crystal & symmetry & system & functional & remark & theoretical E$_g$ [eV] & expt. \\
\hline
CCrN$_4$Nb$_4$ & R3m & - & HSE06 & - & 0.00 & - \\
ClCsF$_2$Tl & Imm2 & - & HSE06@PBE & - & 3.44 & - \\
Al$_2$BiSb & P$\bar{4}$m2 & - & PBE0 & - & 1.85 & - \\
PtNiSi3 & P3m1 & - & PBE & - & 0.00 & - \\
K4CuAgP2 & C2/m & +1.5% biaxial strain in the (100) plane & HSE06 & - & 1.71 & - \\
InGaAs2 & Cm & - & vdW-DF-cx & - & 0.00 & Ga0.5In0.5As (alloy, F-43m): band gap 0.72 eV (polycrystal, 300 K, direct, n = 5e16 to 2.5e18 cm-3, photoconductivity) \\
ClLiPY & R3m & under biaxial strain of +1.5% in the (0001) plane & HSE06@PBE & - & 2.82 & - \\
Cd$_2$Hg$_2$SeTe$_3$ & Cm & - & HSE06 & - & 0.25 & - \\
Cl$_6$Cs$_2$NaY & Fm$\bar{3}$m & - & HSE06 & - & 6.60 & - \\
Cd$_3$S$_4$Zn & P$\bar{4}$3m & - & HSE06@PBE & - & 2.31 & - \\
CdO$_4$Zn$_3$ & P3m1 & - & HSE06@PBE & - & 1.65 & CdO4Zn3 (alloy, P63mc): band gap 2.46 eV (film, near-band-edge luminescence) \\
CCrTaV & P$\bar{3}$m1 & - & LAK & - & 0.00 & - \\
Mo$_5$N$_8$W$_3$ & P$\bar{6}$m2 & under 8 GPa pressure & optB88-vdW & - & 0.00 & - \\
Ga$_2$In$_4$LuY & Pmm2 & under biaxial strain of +3% in the (001) plane & PBE & - & 0.00 & - \\
MoN$_3$Nb$_2$ & Immm & - & LAK & - & 0.00 & - \\
α-N$_4$Si$_3$ & - & -2.4% [11$\bar{2}$0] uniaxial strain, lateral dimensions fixed & GFN1-xTB (tight binding) & - & 4.90 & unstrained N4Si3 (P31c): optical gap 5.6 eV (powder, diffuse reflectance edge) \\
2H-CSi & - & uniaxial [1$\bar{1}$00] strain of -2% & LDA & - & 1.92 & unstrained CSi (2H, P63mc): band gap 3.2 eV \\
O$_6$SnSrTi$_2$ & P4/mmm & under 4.5 GPa pressure & PBE & - & 1.50 & - \\
rutile SnO2 & P42/mnm & - & rev-vdW-DF2 & - & 0.77 & band gap 3.6 eV (tetragonal) \\
CuS$_2$Sc & P3m1 & - & GW (G0W0@PBE) & - & 1.75 & band gap 1.8 eV (optical absorption) \\
AlB$_4$Ga$_3$N$_4$P$_4$ & P$\bar{6}$m2 & (0001)-plane biaxial strain: +3%, cell clamped out of plane & HSE06@PBE & doubtful: the k-points may have missed a band edge, or a crossing of bands & 0.64 & - \\
perovskite BaZrS3 & Pnma & -1.5% biaxial strain in the (010) plane & HSE06@PBE & - & 2.04 & unstrained BaZrS3 (orthorhombic perovskite, Pnma): band gap 1.96 eV (single crystal, 80 K, photoluminescence) \\
Hg5ZnP2BiAs & Amm2 & - & HSE06 & - & 0.00 & - \\
wurtzite AlN & P6$_3$mc & under biaxial strain of -2.4% in the (0001) plane & HSE06 & - & 6.15 & unstrained AlN (2H, P63mc): band gap 6.2 eV (300 K) \\
C$_3$Nb$_4$Si MAX phase & - & -3% [0001] uniaxial strain, lateral dimensions fixed & PBE & - & 0.00 & - \\
H$_4$KN$_2$Na & Pm & - & r²SCAN & - & 2.38 & - \\
orthorhombic tridymite (SiO2) & C2221 & -3% uniaxial strain along [010] & PBE & - & 5.49 & unstrained SiO2 (phase not stated): band gap 9.0 eV (300 K) \\
Ag2CO3 & P21/m & -1.6% uniaxial strain along [010] & HSE06@PBE & - & 1.82 & Ag2CO3 (P21/m): optical gap 2.36 eV (from a Tauc plot for an indirect gap, at an unstated temperature, by diffuse reflectance, on a powder) \\
O$_6$ReW & Pmma & at the lattice parameters of WMoO$_6$ & HSE06 & - & 0.00 & - \\
AlGa$_3$N$_4$ & Pm & strained +3% in shear between [010] and [001] & PBEsol & - & 2.30 & Al0.25Ga0.75N (alloy, amorphous): optical gap 4.1 eV (film, from transmission cutoff near 300 nm, UV-visible transmission) \\
AgNa$_5$Te$_3$ & P$\bar{6}$2m & - & HSE06@PBE & - & 1.38 & - \\
CoCu & Cmmm & under 10 GPa pressure & r²SCAN+rVV10 & - & 0.00 & - \\